Simulation summary

HSE06+D3(BJ) gives C12H14N4O6Zn (space group P-1, #2) a computed minimum direct energy gap of 4.179 eV.
HISS predicts that Sr2AsCl (space group R-3m) has a computed minimum direct energy gap of 2.298 eV, a hole conductivity effective mass (directional harmonic mean) of 0.700 mₑ, a Voigt–Reuss–Hill shear modulus of 18.30 GPa, a polycrystalline Young's modulus (Hill) of 45.73 GPa, a C11 of 65.96 GPa and a C12 of 20.64 GPa.
PBEsol0 gives beta-magnesium molybdate (-1.5% isotropic strain within the (001) plane) a computed minimum direct energy gap of 6.069 eV. Experiment gives unstrained MgMoO4 (C2/m) a band gap of 4.97 eV (single crystal, optical absorption edge).
revM06 gives stannic selenide (SnSe2) (space group R-3m, #166) a computed minimum direct energy gap of 2.851 eV. When SnSe2 (CdI2 type, P-3m1) is measured, the smallest direct gap is 1.62 eV (single crystal, 300 K, forbidden direct transitions, optical absorption edge).
AM05 gives Na3Ag3Bi2 (space group R-3m) (remark: doubtful: the gap is so narrow that the bands may be crossed or inverted) a computed minimum direct energy gap of 0.339 eV.
LDA predicts that NOClF4 (space group I4cm, #108) has a computed minimum direct energy gap of 1.539 eV.
HSE12s gives CH2P4 (space group P1) a computed minimum direct energy gap of 2.193 eV.
HSE06 gives ordered Mg0.2Cd0.8S0.2Se0.8 (space group R3m, #160) (at the lattice parameters of MgZn4SSe4) a computed minimum direct energy gap of 2.244 eV.
PBEsol+SOC predicts that Na2ThP2 (space group P-3m1, #164) has a computed minimum direct energy gap of 1.488 eV.
GLLB-SC gives ordered HfSe1.25S0.75 (space group Pm, #6) (54% unlike-species pairs, Pm ordering) a computed minimum direct energy gap of 1.232 eV.
mBJ gives Ca3MgO12 (space group C2) a computed minimum direct energy gap of 5.127 eV.
PBEsol gives ordered In0.5Al0.5As (space group P3m1, #156) a computed minimum direct energy gap of 0.346 eV.
PBEsol0 gives Ba3SiN3 (space group R-3, #148) a computed minimum direct energy gap of 1.068 eV.
HSE06 gives BaSrAgBi (space group F-43m, #216) a computed minimum direct energy gap of 0.627 eV.
HSE03 predicts that Pb3SnS4 (space group C2/c) (-1.5% uniaxial strain along [001], other dimensions held) has a computed minimum direct energy gap of 0.225 eV.
r2SCAN gives La2AsPO8 (space group I-4, #82) (+2% axial strain along [100] at fixed cross-section) a computed minimum direct energy gap of 4.919 eV.